HSE run on ordered NaBa₀.₅Sr₀.₅Sb (P4̄m2) finished: computed minimum direct band gap = 2.025 eV
r2SCAN+SOC run on Mo₂Ge (I4/mmm) finished: D(E) averaged from about 0.2 eV below to about 0.2 eV above EF = 0.641 states/eV per atom, ⟨vF⟩ = 4.696 10⁵ m/s
HSE run on ZrGeO4 (Cmmm), -0.8% biaxial strain in the (010) plane finished: maximum distance from Ge to its first-shell neighbors = 1.947 angstrom, strain along the (010) plane normal = 0.170 %
GGA-PBEsol run on KCaAs (P4/nmm) finished: bulk modulus B0 = 24 GPa
BEEF-vdW run on platinum(II) sulfide (PtS) (P4₂/mmc), +1.5% shear strain between [110] and [001] finished: ΔE vs. the undeformed cell = 0.364 meV atom⁻¹, shear stress = 0.396 GPa
PET-MAD-S 1.6 (machine-learned potential) run on barium disilicide (BaSi₂) (P6₃mc) finished: atomic volume = 27 A^3/atom [experimental value: BaSi2 (P-3m1): volume 25.20 Å³/atom (diffraction)]
r²SCAN run on Ti4Ta4SiGe3 (Amm2), +2.4% biaxial strain in the (100) plane, other dimensions held finished: D(E) averaged from about 0.4 eV below to about 0.4 eV above EF = 0.587 states/eV per atom, ΔE vs. the undeformed cell = 23.70 meV atom⁻¹, mean biaxial stress (tension positive) = 8.829 GPa
PET-OMAD-S (machine-learned potential) run on W2SeO5 (I4/mmm) (remark: doubtful: the cell and its end members may not have kept one structure) finished: enthalpy of mixing ΔH_mix from the Pm3̄m end members WO₃ and WSe₃ = 122.5 meV atom⁻¹
PET-OMat-S (machine-learned potential) run on RuNiCuGa (F4̄3m) finished: shear modulus (VRH average) = 61.20 GPa, E_VRH = 165.5 GPa, C11 = 220.6 GPa, C12 = 169.2 GPa, C44 = 108.0 GPa, isotropic Poisson ratio (VRH) = 0.352
GGA-PBEsol run on HgSn₄Se₅ (I4/m) finished: bulk modulus B0 = 57 GPa
PET-MAD-S 1.6 (machine-learned potential) run on ZnCd3Te3S (Cm) (remark: without LO-TO splitting) finished: top zone-centre optical mode = 274 cm-1
GFN1-xTB (tight binding) run on Ti4HfC4 (I4/m) finished: bulk modulus B0 = 197 GPa
GGA-PBEsol run on TaGa₂Al (I4̄m2) finished: atomic volume = 15 A^3/atom
HSE run on ScPt₃Al₂ (P4/mmm) (remark: doubtful: it includes the strain energy of another functional's geometry) finished: formation energy = -1.2 eV/atom
r²SCAN run on La₂ScAlO₆ (R3̄) finished: atomic volume = 12 A^3/atom
PBEsol+SOC run on Ba₂IrZnO₆ (Fm3̄m) (remark: not the ground state) finished: magnetic moment = 0.2 μB/atom
DD-r2SCANH run on Li₄Sr₃SnGeN₆ (Cm) finished: computed E_gap = 3.7 eV
r2SCAN+D3(BJ) run on SiS2-type beryllium chloride finished: unit-cell parameter a = 5.144 angstrom, cell length b = 9.683 angstrom, unit cell dimension c = 5.201 angstrom, volumetric mass density = 2.049 g/cm³, nearest-neighbor distance averaged over all atoms = 2.026 angstrom [experimental value: a = 5.285, b = 9.807, c = 5.227 Å (diffraction, on the paper's own axes), density 1.899 g/cm³ (orthorhombic, 298 K)]
r²SCAN run on ordered HfSi₀.₅Ge₀.₅ (Pmn2₁) finished: avg. distance from Si to its 9 NNs = 2.720 angstrom
PET-OMAD-S (machine-learned potential) run on ordered LaSe₀.₇₅S₀.₂₅ (Pm3̄m) finished: shear modulus (VRH average) = 17.52 GPa, E_VRH = 48.70 GPa, C11 = 168.0 GPa, C12 = 26.66 GPa, C44 = 3.05 GPa, isotropic Poisson ratio (VRH) = 0.390
SOGGA run on ordered Ga₀.₅Al₀.₅As (R3̄m) finished: formation energy = -0.1 eV/atom
HSE run on wurtzite zinc telluride (P6₃mc) finished: computed E_gap = 2.3 eV [experimental value: ZnTe (P63mc): band gap 2.3 eV (nanostructure, micro-photoluminescence of single nanowires at room temperature)]
HSE run on BaZn₂O₃ (Immm) finished: atomic volume = 13 A^3/atom
PBEsol+D3 run on rock-salt CdS (Fm-3m), +1% uniaxial strain along [111], other dimensions held finished: ΔE vs. the undeformed cell = 0.782 meV atom⁻¹, uniaxial tensile stress (negative in compression) = 1.282 GPa
r²SCAN run on WMo₂Al (P4₂/mmc) finished: formation energy = -0.2 eV/atom
HSE run on Sn₃Si₂Ge (Imm2) finished: computed minimum direct band gap = 0.901 eV
GGA-PBEsol run on Y₂AsTe (R3̄m), on the lattice of Y2PTe finished: basal-plane ρe-ph at 300 K = 16.10 μΩ·cm, c-axis ρe-ph at 300 K = 31.18 μΩ·cm, electron-phonon coupling strength λ = 0.261, conduction-electron mean free path at 300 K = 10.19 nm
HSE run on RbTlPb2Cl6 (R3) finished: lowest q = 0 optical phonon frequency ν_opt (minus sign if imaginary) = 36.57 cm-1
HLE16 run on Hg4SeTe3 (I-42m) finished: computed E_gap = 0.0 eV
PET-OMAD-S (machine-learned potential) run on Ta₂Ti₃VC₃ (P3m1) finished: atomic volume = 13 A^3/atom
HSE run on BeZnGe₂Sb₄ (I4̄) finished: computed minimum direct band gap = 0.936 eV, harmonic mean of the directional hole effective masses = 0.124 m₀
GGA-PBEsol run on Sc₂PSe (P4/mmm) finished: Debye temperature (elastic) = 473.3 K